Q: What does WC give for ordered Cd0.5Zn0.5Se (P63mc) (cell parameters taken from HgZnSe2)?
A: The theoretical band gap is 0.55 eV.
Experimentally, unstrained Cd0.5Zn0.5Se (alloy, F-43m) has a band gap of 2.1 eV (experimental value quoted from Adachi's 2009 compilation).

Q: What does PBEsol give for ω-Hf?
A: The elastic constant C13 is 46.41 GPa, the elastic constant C33 is 254.4 GPa, the elastic constant C44 is 51.42 GPa, the Poisson's ratio (Hill average) is 0.260, the longitudinal speed of sound in a polycrystal is 3.814 km/s and the transverse speed of sound in a polycrystal is 2.171 km/s.
Experiment gives Hf (P63/mmc) a longitudinal speed of sound of 3671 m/s. Experiment gives Hf (hcp, P63/mmc) a Poisson's ratio of 0.289 and a transverse speed of sound of 2000 m/s.